Formula & Space group & System & Functional & Remark & Result & experiment \\
\hline
Cu$_3$Ni & Pm$\bar{3}$m & - & SevenNet-0 (machine-learned potential) & - & longitudinal speed of sound in a polycrystal 4.810 km/s; transverse speed of sound in a polycrystal 2.159 km/s; elastic Debye temperature 320.6 K & - \\
Ta$_2$O$_5$ & Cmmm & biaxial ε$_∥$ = +1%, (001) plane & rev-vdW-DF2 & - & hole mass (harmonic mean over directions) 2.072 m_e; energy relative to the unstrained cell 4.818 meV/atom; mean in-plane stress, positive in tension 5.480 GPa & - \\
V$_2$HfMoO$_8$ & Cmmm & - & PBE & - & net moment 0.33 μB/atom & - \\
Ag2TaNbO6 & R3 & +4.5% biaxial strain in the (0001) plane & PBEsol & - & energy relative to the unstrained cell 31.06 meV/atom; mean in-plane stress, positive in tension 8.916 GPa & - \\
10H-SiC & P3m1 & at 10 GPa & r2SCAN & - & volume 9.9 Å³/atom & SiC (P3m1) at ambient pressure: volume = 10.34 Å³/atom (diffraction) \\
Ag6ZnIn & P4/mmm & - & PET-OMAD-S (machine-learned potential) & - & volume 16.8 Å³/atom & - \\
Sr$_2$CuO$_2$I$_2$ & I4/mmm & -1.6% uniaxial strain parallel to [110] & LDA & - & energy relative to the unstrained cell 2.192 meV/atom; uniaxial stress, positive in tension -2.025 GPa & - \\
Cu$_2$O & Pn$\bar{3}$m & - & r2SCAN & - & lattice constant a 4.258 Å; density 6.157 g/cm³; mean distance to the nearest neighbour 1.844 Å; shortest distance from Cu to its first shell of neighbours 1.844 Å; longest distance from Cu to its first shell of neighbours 1.844 Å & a = 4.27 Å (cubic, 300 K), density = 6 g/cm³ (cubic) \\
Co3PtNi4Si4 & Pm & +2.4% shear strain between [010] and [100] & PBE & - & density of states within about 0.4 eV of the Fermi level 0.625 states/eV per atom; energy relative to the unstrained cell 2.078 meV/atom; shear stress 2.450 GPa & - \\
YScTa2O8 & P2 & - & PBE & doubtful & hole mass (harmonic mean over directions) 2.681 m_e & - \\
Cu4NH & P-43m & +2.4% biaxial strain in the (001) plane, other dimensions held & PBEsol & - & lowest optical phonon at the zone centre (negative if imaginary) -31.70 cm⁻¹ & - \\
TiNb$_5$N$_6$ & P$\bar{6}$m2 & - & vdW-DF2 & - & density of states within about 0.4 eV of the Fermi level 0.319 states/eV per atom & - \\
Cd$_6$Te$_5$Se & P31m & (0001)-plane biaxial strain: +2.4%, cell clamped out of plane & HSE06@PBE & - & computed smallest direct gap 1.098 eV & - \\
Ti$_3$C$_2$Sn MAX phase & - & - & PBEsol & - & energy of formation -0.89 eV/atom & - \\
HfZrGe2O8 & Cm & - & PBE & - & computed smallest direct gap 3.724 eV & - \\
rutile-type SiO$_2$ & - & - & HSE06@PBE & - & computed band gap 7.31 eV & optical gap = 8.75 eV (single crystal, 290 K, optical absorption threshold) \\
In$_3$PAs$_2$ & P3m1 & - & HSE06 & - & computed smallest direct gap 0.432 eV & In3PAs2 (alloy, F-43m): band gap = 0.7 eV (0 K, transmission edge and photoluminescence) \\
W$_5$MoN$_6$ & Imm2 & biaxial ε$_∥$ = +1.5%, (001) plane & PBEsol & - & density of states within about 0.4 eV of the Fermi level 0.526 states/eV per atom; energy relative to the unstrained cell 10.58 meV/atom; mean in-plane stress, positive in tension 11.30 GPa & - \\
BiAsSTe$_2$ & R3m & - & MACE-MPA-0+D3(BJ) (machine-learned potential) & - & energy of formation -0.18 eV/atom & - \\
cubic SrTiO$_3$ & - & - & PBE0 & - & computed band gap 4.10 eV & band gap = 3.2 eV (bulk) \\
wurtzite GaSb & - & - & r2SCAN & without LO-TO splitting & top optical phonon 225 cm-1 & GaSb (zinc blende, F-43m): highest zone-centre phonon = 225.6 cm⁻¹ (Raman scattering) \\
Na$_2$Ti$_4$Cr$_2$O$_{13}$ & C2/m & - & PBE+U & - & computed gap between filled and empty bands at the mesh's k-points, which can be wider than the band gap (0 if under 0.1 eV) 0.00 eV & - \\
SrAg$_4$PbO$_4$ & C2 & - & MACE-MPA-0 (machine-learned potential) & - & lowest optical phonon at the zone centre (negative if imaginary) 34.07 cm⁻¹ & - \\
ordered K$_{1.5}$Rb$_{1.5}$Bi & P$\bar{6}$m2 & - & MACE-MPA-0 (machine-learned potential) & - & elastic constant C44 3.65 GPa; Poisson's ratio (Hill average) 0.345; longitudinal speed of sound in a polycrystal 2.114 km/s; transverse speed of sound in a polycrystal 1.028 km/s; elastic Debye temperature 93.46 K & - \\
NaCl-type CdSe & - & - & TPSS & - & volume 23.4 Å³/atom & CdSe (P63mc): volume = 28.05 Å³/atom (diffraction) \\
InSbSTe2 & R3m & - & GW (G₀W₀@PBEsol) & - & computed band gap 0.32 eV & - \\
NaCl-type LaSe & - & - & MACE-MPA-0 (machine-learned potential) & - & bulk modulus 67 GPa & bulk modulus = 74 GPa \\
Mn$_2$IrCu & Pmmm & - & PBE & - & net moment 0.00 μB/atom & - \\
Pt$_2$Sn$_3$ & P6$_3$/mmc & - & PET-OMat-S (machine-learned potential) & - & energy of formation -0.51 eV/atom & - \\
CuMnCrF6 & P-31c & - & PBE+U & - & largest spin moment on one atom 4.680 μB & - \\
Cs2RbCl3 & I4/mmm & - & HSE06@PBE & - & computed smallest direct gap 6.063 eV & - \\
Sc$_2$In$_3$AlN$_6$ & Fmmm & Fmmm ordering, 67% unlike pairs & RPBE & doubtful & hole mass (harmonic mean over directions) 0.613 m_e & - \\